First-principles data

When monoclinic chlorate of potash (#11) is calculated with PBE+D3, the formation energy is -0.82 eV per atom. Measurements on KClO3 (P21/m) find a formation enthalpy of -93.5 kcal/mol (298 K).

We ran BLYP on CrCl2 (Pnnm) (remark: it relaxed far from the starting structure) and found that its formation energy is -1.09 eV per atom. Experiment gives CrCl2 (Pnnm) a formation enthalpy of -94.5 kcal/mol (orthorhombic, 298 K).

When hexagonal lanthana is calculated with r2SCAN meta-GGA, the calculated band gap is 4.22 eV. Experimentally, it has a band gap of 5.34 eV (optical spectra).

We ran r2SCAN+D4 on samarium orthophosphate (#14) and found that its V/N is 11.8 Å³ per atom. Experiment gives SmPO4 (P21/c) a volume of 11.76 Å³/atom (diffraction).

We ran HSE06 with spin-orbit coupling on K2CuGa3Se6 (potassium copper gallium selenide) (#15) (at the r2SCAN+rVV10 geometry) and found that its calculated minimum direct energy gap is 2.31 eV.

When Ba2TiO4 (P21/c) is calculated with BLYP, the calculated minimum direct energy gap is 4.30 eV.

When claudetite (As2O3) (P21/c) is calculated with PBE0, the V/N is 18.2 Å³ per atom. Measurements on it find a volume of 15.74 Å³/atom (diffraction).

When Pb2MnO4 (P-421c) is calculated with HSE06+D3, the calculated minimum direct energy gap is 2.80 eV.